Calculated properties

| formula | symmetry | case | experiment | method | remark | atomic volume [Å^3/atom] |
|---|---|---|---|---|---|---|
| TaPd2In | P4/mmm | - | - | vdW-DF-cx | - | 17 |
| KYHfTiO6 | F-43m | at 8 GPa | - | DFT (PBEsol) | - | 12 |
| In2Ga3As2Bi3 | Imm2 | -1.5% biaxial strain in the (001) plane | - | DFT (PBEsol) | - | 30 |
| Sr4As2ClBr | P-1 | P2/m order | - | DFT (r2SCAN) | - | 32 |
| alpha′-gallium sesquisulfide | Cc | +2.4% biaxial strain in the (001) plane | unstrained Ga2S3 (Cc): volume 21.34 Å³/atom (294 K, diffraction) | DFT (PBEsol) | - | 22 |
| urea (CH4N2O) | P-421m | at 2 GPa | CH4N2O (P-421m) at ambient pressure: volume 9.13 Å³/atom (123 K, diffraction) | rVV10 | - | 8 |
| C20H14N4 | P-1 | - | volume 10.10 Å³/atom (150 K, diffraction) | HSE06+D3 | - | 10 |
| CaIn2SiO6 | Cc | -3.6% biaxial strain in the (001) plane | - | DFT (PBEsol) | - | 12 |
| In3Al3P2As4 | P3m1 | - | - | DFT (r2SCAN) | - | 25 |
| Hf2MnFeIr2Al2 | P-4m2 | - | - | DFT (PBEsol) | - | 14 |
| MnTiZr6 intermetallic | P-6m2 | - | - | DFT (r2SCAN) | - | 22 |
| strontium magnesium zinc germanide (Sr4MgZn3Ge4) | C2/m | - | - | DFT (PBEsol) | - | 24 |
| C16H6Cl2N4 | P21/c | at 1.5 GPa | C16H6Cl2N4 (P21/c) at ambient pressure: volume 11.69 Å³/atom (296 K, diffraction) | rVV10 | - | 10 |
| layered hexagonal MgMoN2 | - | -0.5% uniaxial strain along [11-20] | unstrained MgMoN2 (P63/mmc): volume 9.68 Å³/atom (298 K, diffraction) | CHGNet 0.3.0+D3(BJ) (machine-learned potential) | - | 10 |
| B2 RuGa | Pm-3m | -1.5% biaxial strain in the (001) plane | unstrained RuGa (Pm-3m): volume 13.64 Å³/atom (diffraction) | TM | - | 13 |
| LiRuSi2O6 | R3 | - | - | DFT (PBEsol) | - | 8 |
| zirconium arsenide (Zr3As4) | I-43d | - | - | DFT (PBEsol) | - | 19 |
| Ni4BiSn2Sb | I4/mmm | - | - | hybrid DFT (HSE06) | - | 18 |
| gallium aluminum antimonide (Ga2Al5Sb7) | R3m | +1% biaxial strain in the (0001) plane | - | DFT (PBEsol) | - | 30 |
| InGaPAs | Cm | - | - | DFT (r2SCAN) | - | 24 |
| lead cobalt fluoride (PbCo2F6) | P-31m | - | - | SevenNet-l3i5 (machine-learned potential) | - | 15 |
| potassium sodium strontium chloride (KNaSr2Cl6) | R3 | -1.6% biaxial strain in the (10-10) plane | - | DFT (r2SCAN) | - | 31 |
| WC-type ruthenium monoboride | - | +1.6% uniaxial strain along [11-20] | - | optB88-vdW | - | 10 |
| tristrontium aluminate (Sr3Al2O6) | I4/mmm | - | - | DFT (r2SCAN) | - | 13 |
| RuIr2Co intermetallic | Pmmm | spins parallel | - | MS0 | doubtful | 13 |
| SiGe | P3m1 | - | - | DFT (PBEsol) | - | 21 |
| Pb2Ca2Sb2Se | I4/mmm | - | - | hybrid DFT (HSE06) | - | 34 |
| sodium lead manganese hydride (NaPbMnH6) | F-43m | - | - | DFT (PBEsol) | - | 10 |
| K3BiAs6Se12 | P-3 | - | - | PET-OMAD-S+D3(BJ) (machine-learned potential) | - | 25 |
| cubic spinel zinc gallate | - | +1.5% biaxial strain in the (001) plane | - | PET-OMAD-S (machine-learned potential) | - | 11 |
| gold tin antimonide (AuSnSb) | P4/nmm | - | - | PET-MAD-S 1.6 (machine-learned potential) | - | 26 |
| HgZn4S3Se2 | Imm2 | +2.4% biaxial strain in the (100) plane | - | Stillinger-Weber (force field) | - | 23 |